PdIrSi (F-43m) by DFT-PBEsol -> elastic Debye temperature 356.8 K
SnInAlSrO₆ (R3), (11-20) in-plane biaxial strain of +2%, no out-of-plane cell relaxation by HLE16 -> calculated smallest direct gap 3.869 eV
Zr5TaIr2 (P-4m2) by AM05 -> calculated band gap 0.00 eV
PdAgP (F-43m) by DFT (LDA) -> density of states within about 0.2 eV of the Fermi level 0.520 states/eV per atom, mean Fermi velocity 7.514 10⁵ m/s, Drude plasma energy (mean over directions) 7.005 eV, resistivity times mean free path, ρλ (mean over directions) 7.608 10⁻¹⁶ Ω m²
Ru₄Sr₂Si₂AsP (Amm2) by rev-vdW-DF2 -> volume 18.3 Å³/atom
Au₃Si (Pmmm) by DFT-PBEsol -> volume 16.7 Å³/atom
Ti4FeS4 (I4/m) by DFT-HSE06 -> calculated band gap 0.00 eV
CaSrNCl (P6₃mc) by DFT-r2SCAN -> volume 21.0 Å³/atom
SnNiAg₂S₄ (Fmm2) by optB86b-vdW -> magnetic moment 0.00 μB/atom
NiNbGe (P4/nmm) by TM -> density of states within about 0.4 eV of the Fermi level 0.733 states/eV per atom
tilasite (MgCaAsO₄F) by DFT-PBEsol -> lowest optical phonon at the zone centre (negative if imaginary) 44.01 cm⁻¹, mean electronic relative permittivity 3.019, long-wavelength refractive index (mean over directions) 1.738 [observed: refractive index 1.66 (tilasite, single crystal, at 589 nm, single listed index)]
AgLuFr₂I₂Br₄ (I4/mmm) by DFT-PBEsol -> hole mass (harmonic mean over directions) 0.518 m_e, highest zone-centre vibration of the computed cell 169.8 cm⁻¹
LiCaRuGa3 (R3m), +0.75% biaxial strain in the (0001) plane by DFT-PBEsol (remark: without LO-TO splitting) -> highest zone-center phonon 352 cm-1
Zn₂CsRbAs₂ (P-3m1) by DFT-PBEsol (remark: without LO-TO splitting) -> highest zone-center phonon 234 cm-1
Zn₅CdTe₆ (P3m1) by DFT-PBEsol -> formation energy -0.38 eV/atom
bcc molybdenum by DFT (LDA) -> density of states within about 0.4 eV of the Fermi level 0.644 states/eV per atom, shear modulus (Hill average) 128.0 GPa, Young's modulus (Hill average) 335.2 GPa, elastic constant C11 513.1 GPa, elastic constant C12 182.1 GPa, elastic constant C44 107.7 GPa [observed: shear modulus 120 GPa (polycrystal, arc-cast), Young's modulus 324 GPa (bcc), C11 440.8 GPa (bcc, single crystal, 298 K), C12 176 GPa (single crystal, 293 K, ultrasonic), C44 110 GPa (single crystal, 293 K, ultrasonic)]
Cs2VMnF6 (Fm-3m) by DFT-PBEsol (remark: doubtful: two programs disagree under PBEsol) -> electron effective mass 6.30 m_e
CsTlCu2Br3Cl (P1), -2.4% biaxial strain in the (001) plane by DFT-HSE06 -> calculated band gap 3.92 eV
ordered In₀.₈Ga₀.₂Sb (I-4) by DFT-HSE06 -> calculated band gap 0.34 eV [observed: In0.8Ga0.2Sb (alloy, F-43m): band gap 0.23 eV (polycrystal, 300 K, electrical and optical)]
GaIn₄P₄As (Imm2) by DFT-PBEsol -> calculated band gap 0.42 eV
AsSBr (P-1) by rVV10 -> lattice constant a 3.774 Å, lattice constant b 6.593 Å, lattice constant c 6.636 Å, density 3.998 g/cm³, mean distance to the nearest neighbour 2.537 Å, shortest distance from As to its first shell of neighbours 2.389 Å
Cd₂Sc (P6/mmm) by DFT-r2SCAN -> volume 21.6 Å³/atom
K3ZnF6 (P-1) by DFT-r2SCAN -> longest distance from F to its first shell of neighbours 1.955 Å
Al₂GaAs₂Sb (I-4m2), uniaxial strain ε = +0.75% along [100] by DFT-r2SCAN -> lowest optical phonon at the zone centre (negative if imaginary) 71.62 cm⁻¹, mean lattice thermal conductivity at 300 K 36.07 W/(m K), lattice thermal conductivity across the c axis at 300 K 39.45 W/(m K), mean lattice thermal conductivity at 300 K with a single isotope of each element 36.83 W/(m K)
BiBaLi (P-6m2) by WC -> electron effective mass 0.07 m_e
InBa₂PO₆ (Fm-3m) by SevenNet-0 (machine-learned potential) (remark: without LO-TO splitting) -> highest zone-center phonon 690 cm-1
ZrS₂ (zirconium(IV) sulfide) (R-3m), +1% (0001) biaxial strain by r2SCAN+D3(BJ) -> energy relative to the unstrained cell 2.232 meV/atom, mean in-plane stress, positive in tension 1.605 GPa
Sn₂Ca (P-3m1) by DFT-PBEsol -> elastic constant C44 26.58 GPa, Poisson's ratio (Hill average) 0.298, longitudinal speed of sound in a polycrystal 3.519 km/s, transverse speed of sound in a polycrystal 1.888 km/s, elastic Debye temperature 203.4 K
Ga₃Cu₂ (P-3m1) by DFT-PBEsol -> volume 14.9 Å³/atom
hexagonal diamond elemental silicon (P6₃/mmc), +3% shear, axes [1-100] and [0001] by SCC-DFTB (tight binding) -> calculated band gap 1.18 eV [observed: unstrained Si (4-layer polytype, P63/mmc): band gap 1.2 eV (optical transmission)]
epsilon-tetramanganese nitride, uniaxial strain ε = +0.5% along [001] by DFT-PBEsol (remark: doubtful) -> calculated band gap 0.00 eV
La2Zr2O7 (C2/m) by DFT-r2SCAN -> density 4.745 g/cm³, mean distance to the nearest neighbour 2.059 Å, lattice constant a 7.188 Å, lattice constant b 10.03 Å, lattice constant c 5.651 Å, β of the conventional cell 100.5 ° [observed: La2Zr2O7 (Fd-3m): density 6.05 g/cm³]